Calculated properties

formula & symmetry & system & method & average volume per atom [Å^3/atom] & lab value \\
\hline
RbHgAlF$_{6}$ & P312, trigonal & - & HISS+SOC & 17.7 & - \\
Hf$_{4}$C$_{3}$N & Pm$\bar{3}$m, cubic & - & BEEF-vdW & 12.3 & - \\
Pb$_{6}$S$_{5}$ & C2/m, monoclinic & -1% isotropic strain within the (001) plane & HISS & 27.3 & - \\
RbLiCdF$_{6}$ & P312, trigonal & - & HISS & 17.1 & - \\
Rb$_{2}$CuAuC$_{4}$ & Pmmm, orthorhombic & at 1 GPa & Hartree-Fock+SOC & 28.2 & - \\
Pd$_{4}$In$_{3}$GaSn$_{4}$ & P$\bar{4}$3m, cubic & - & PBEsol & 21.3 & - \\
RuAl$_{5}$ & P$\bar{3}$m1, trigonal & - & LDA & 15.1 & - \\
B3 beryllium selenide & - & - & r2SCAN+D4 & 17.0 & - \\
Hf$_{2}$PdN & R3m, rhombohedral & - & r2SCAN+rVV10 & 14.9 & - \\
Ti$_{2}$Fe$_{3}$P$_{2}$ & R3m, rhombohedral & - & PBEsol+U & 11.5 & - \\
tetragonal BaPbO3 & I4/mcm & -2% biaxial strain in the (100) plane & PBEsol & 15.3 & unstrained BaPbO3 (C2/m): volume 15.47 Å³/atom (diffraction) \\
Mo$_{3}$AlCN & P$\bar{3}$m1, trigonal & - & PBEsol & 12.0 & - \\
Sn2TiSe4Te2 & C2/m & - & r2SCAN+D3(BJ) & 26.6 & - \\
Ga$_{2}$AlInAs$_{3}$Sb & Cm, monoclinic & +1% isotropic strain within the (100) plane & r2SCAN & 26.0 & - \\
CaTlSCl & R3m, rhombohedral & - & rVV10 & 28.0 & - \\
In$_{5}$N$_{4}$As & I$\bar{4}$m2, tetragonal & - & PBEsol & 17.6 & - \\
In$_{4}$GaPAs$_{4}$ & Imm2, orthorhombic & - & HSE06 & 26.7 & - \\
BaSrCa$_{3}$Te$_{5}$ & Cm, monoclinic & - & PBEsol & 34.2 & - \\
Cu2CdGeTe4 & I-42m & at 1.5 GPa & r2SCAN & 27.9 & - \\
BeZnS$_{2}$ & P$\bar{4}$m2, tetragonal & -1.5% isotropic strain within the (001) plane & WC & 16.4 & - \\
CN & Pnnm, orthorhombic & - & B3LYP & 6.2 & - \\
Ba$_{4}$Mg$_{3}$ZnAl$_{2}$ & Cm, monoclinic & - & HSE06 & 34.3 & - \\
In3PSb2 & Imm2 & - & PBEsol & 31.3 & - \\
HgSnSe & Cmme, orthorhombic & at 6 GPa & LDA & 22.5 & - \\